Calculated properties

B2NP (P3m1) by PBE+D3(BJ) => volume 9.8 Å³/atom
S2SnZn (P-4m2) by PET-OMat-S (machine-learned potential) => volume 26.5 Å³/atom
S2Se3TeZn6 (P3m1) by DFT (LDA) => volume 21.4 Å³/atom
C2SiTi (P3m1), (0001) in-plane biaxial strain of +1% by DFT (LDA) => volume 11.3 Å³/atom
MoTa (I41/amd) by EAM (force field) => volume 16.6 Å³/atom
ordered Na0.5Li0.5S (P3m1), (0001) in-plane biaxial strain of +1.5% by DFT-PBEsol => volume 19.4 Å³/atom
MoWS4 (P-6m2) by DFT (LDA) => volume 17.0 Å³/atom
wurtzite LiBr (P63mc) by DFT-PBEsol => volume 24.5 Å³/atom [observed: LiBr (Fm-3m): volume = 20.81 Å³/atom (diffraction)]
Ba3HfO5 (I4/mcm) by DFT-PBE => volume 19.3 Å³/atom
Mg7SeTe6 (R-3m) by DFT-PBE => volume 25.8 Å³/atom
PbSe2Zn (P63mc) by DFT (LDA) => volume 26.4 Å³/atom
GeO6Si2 (C222), (001) in-plane biaxial strain of +0.5% by rigid-ion Morse (force field) => volume 14.9 Å³/atom